Task: estimate the DFT (PBEsol) result for trigonal Pd₂Cd₃ (P3̄m1).
Answer: bulk modulus 102 GPa

Task: estimate the DFT (r2SCAN) result for orthorhombic Y₂RuNiZn (Imm2) (-1% biaxial strain in the (001) plane).
Answer: calculated band gap 0.00 eV

Q: What does SCAN give for tetragonal GeSnSe₂ (P4/mmm)?
A: The volume is 24.6 Å³/atom.

Q: What does DFT (PBEsol) give for monoclinic RbK₂Cu₃Cl₆ (C2/m)?
A: The electron effective mass is 0.62 m_e.

In experiments on unstrained ZnSe (cubic, F-43m), the electronic permittivity is 5.9 and the refractive index is 2.6 (single crystal, at 633 nm).
Q: What does DFT (PBEsol) give for wurtzite zinc selenide (+1% uniaxial strain along [11-20], other dimensions held) (remark: doubtful)?
A: The mean electronic relative permittivity is 7.268 and the long-wavelength refractive index (mean over directions) is 2.696.

Q: What does rVV10 give for trigonal HfZr₄S₃Se₇ (P3m1) (+2% uniaxial strain along [11-20])?
A: The calculated band gap is 0.35 eV.

Task: estimate the HISS+SOC result for monoclinic AuGeAs₂ (C2/m) (at 10 GPa).
Answer: volume 18.0 Å³/atom

Q: What does DFT (r2SCAN) give for tetragonal ZrIn₂Ga (I4/mmm)?
A: The calculated band gap is 0.00 eV.

Task: estimate the optB88-vdW result for V3P (Pm-3n).
Answer: density of states within about 0.2 eV of the Fermi level 0.713 states/eV per atom

Q: What does PET-OMAD-S (machine-learned potential) give for Ca3Mg (P63/mmc)?
A: The elastic Debye temperature is 220.5 K.

Q: What does DFT (LDA) give for tetragonal YZnSn₂ (P4/nmm)?
A: The volume is 21.8 Å³/atom.

Q: What does revTPSS give for orthorhombic Ta₃Nb₂W (Cmmm) (remark: doubtful: it includes the strain energy of another functional's geometry)?
A: The formation energy is -0.02 eV/atom.

Task: estimate the HSE06+BSE result for triclinic LuMoO₄Br (P1̄) (remark: doubtful).
Answer: binding energy of the lowest direct exciton 0.637 eV and refractive index at 589 nm with excitons 2.105

Task: estimate the HISS result for rhombohedral Zr₂BiSb (R3m) (-1.5% uniaxial strain along [0001]).
Answer: density of states within about 0.2 eV of the Fermi level 0.172 states/eV per atom and mean Fermi velocity 3.199 10⁵ m/s

Experiment gives CsCdCl3 (P63/mmc) an optical gap of 4.75 eV (optical absorption).
Q: What does GW (G₀W₀@LDA) give for cubic CsCdCl3 (Pm-3m)?
A: The calculated smallest direct gap is 4.270 eV.

Q: What does hybrid DFT (HSE06) give for monoclinic Ti₂NbC (C2/m)?
A: The calculated band gap is 0.00 eV.